First-principles data

DFT-LDA predicts that BaCdOSe (space group P6_3mc) (+1.5% (0001) biaxial strain) has a volume per atom of 24.0 Å^3/atom.
Hartree-Fock gives CaGaH5 (space group F-43m) a volume per atom of 11.7 Å^3/atom.
DFT (PBEsol) gives BeLi2S4Sn (space group I-4) a volume per atom of 19.4 Å^3/atom.
r2SCAN meta-GGA gives Ba6SSe3Te2 (space group C2/m) a volume per atom of 38.5 Å^3/atom.
MACE-MPA-0 (machine-learned potential) gives WP2 (space group C2/m) a volume per atom of 14.9 Å^3/atom. As measured, WP2 (C2/m) has a volume of 14.60 Å³/atom (diffraction).
HSE12s gives L12 CrNi3 (space group Pm-3m) (remark: doubtful: the cell isn't fully relaxed) a volume per atom of 13.7 Å^3/atom.
DFT (PBEsol) gives WV2 (space group Fd-3m) a volume per atom of 13.8 Å^3/atom.
optB88-vdW predicts that LiTaTe2 (space group P63/mmc) has a volume per atom of 22.9 Å^3/atom.
HSE06+D3(BJ) gives AsSe5F (space group P1) a volume per atom of 24.5 Å^3/atom.
r2SCAN meta-GGA predicts that Cu2Ga3 (space group P-3m1) (uniaxial strain ε = +0.75% along [0001]) has a volume per atom of 15.0 Å^3/atom.
DFT (PBEsol) predicts that FeTi4 (space group I4/m) (at a pressure of 3 GPa) has a volume per atom of 14.5 Å^3/atom.
DFT (PBEsol) gives K4PbSe2SnTe2 (space group Pm) a volume per atom of 39.2 Å^3/atom.
r2SCAN meta-GGA predicts that Cd4SSeTe2 (space group I-42m) has a volume per atom of 31.0 Å^3/atom.
r2SCAN meta-GGA gives Bi6Ca3HfZr2 (space group C2/m) a volume per atom of 29.9 Å^3/atom.
vdW-DF-C09 gives ZnCdSe2 (space group P-4m2) a volume per atom of 25.7 Å^3/atom.
DFT (PBEsol) predicts that Ag3AuIn8 (space group Pm-3m) has a volume per atom of 23.5 Å^3/atom.